At the r2SCAN level, the (010) surface of Co4Al5Si (C2/m) (7.9 Å film) shows a surface energy γ of 1.97 J/m². At the optB88-vdW level, the (100) face of BaNiGe (barium nickel germanide) (#62) (5.9 Å thick film) shows an electron work function of 2.17 eV. At the PBEsol level, the (100) face of Ag-In compound Ag7In3 (#12) (14.6 Å thick film) shows a surface energy γ of 0.92 J/m². At the WC level, Bi substituting for Te (site 1 of 2) in Zn3SSeTe (Pm) (1 in 4) (remark: doubtful: it includes the strain energy of another functional's geometry) shows a substitution energy E_sub of 1.77 eV. According to r2SCAN+rVV10, Cl1 K1 Mo1 O5 P1 (#129) has a largest atomic spin magnetic moment of 0.496 μ_B. In the lab, Cl1 K1 Mo1 O5 P1 (C2/m) shows an ordered moment of 0.54 μB (for Mo, 1.5 K, neutron powder diffraction). According to AK13, an Au_Pd center in SrPdF5 (strontium palladium fluoride) (#15) (x_Au = 25%) (remark: doubtful: the moment doesn't fit the electron count, so bands are partly filled on this k-mesh) has a total spin moment ms of the cell of 0.678 μ_B and a largest atomic spin magnetic moment of 0.452 μ_B. According to HSE06, a Fe_Ni center in Pt-Ni compound Pt7Ni (#225) (site fraction 1/4) (remark: doubtful: the cells may be in different spin or electronic states, so their differences needn't come from the stated change) has a substitution energy E_sub of -2.69 eV. According to PBEsol, Nb4CuGaC2 (P-6m2) has a bulk modulus B0 of 195 GPa. According to r2SCAN+rVV10, the (001) surface of NiCu8 (I4/mmm) (7.1 Å film) has a surface energy γ of 2.16 J/m². At the HSE06 level, a V_S^0 center (4-fold site) in In5S8 (indium sulfide) (#119) (S-rich environment, 26 atoms per supercell) (remark: doubtful: it includes the strain energy of another functional's geometry) shows a defect formation energy of -1.80 eV. At the LDA level, the (100) face of aluminium sulphide (Al2S3) (#12) (14.9 Å thick film) shows a theoretical energy band gap of 1.54 eV. Experimentally, bulk Al2S3 (P61) has a band gap of 4.1 eV. At the optPBE-vdW level, the Sr-Ca-Ag compound SrCa3Ag8 (#5) (remark: doubtful: it includes the strain energy of another functional's geometry) shows an enthalpy of formation of -0.34 eV per atom. At the r2SCAN level, a Hf_V center (next to 3 Ge and 7 Si) in Ge3 Mo2 Si5 V2 (#38) (site fraction 1/6) shows a mean density of states in a window of roughly ±0.4 eV centred on EF of 0.321 states/eV per atom. According to OFR2, a Na_Ca center in Ca-Pd-Al compound Ca2PdAl3 (#194) (site fraction 1/12) has a mean density of states in a window of roughly ±0.4 eV centred on EF of 0.412 states/eV per atom. According to TM, the (001) face of NbSi (niobium silicide) (#198) (10.0 Å thick film) has an electron work function of 4.02 eV. According to MS-PBEl, the Fe-Pt compound Fe2Pt3 (#43) has a mean density of states in a window of roughly ±0.2 eV centred on EF of 0.661 states/eV per atom, a spin polarisation near the Fermi level of -43.91 % and a largest atomic spin magnetic moment of 3.194 μ_B.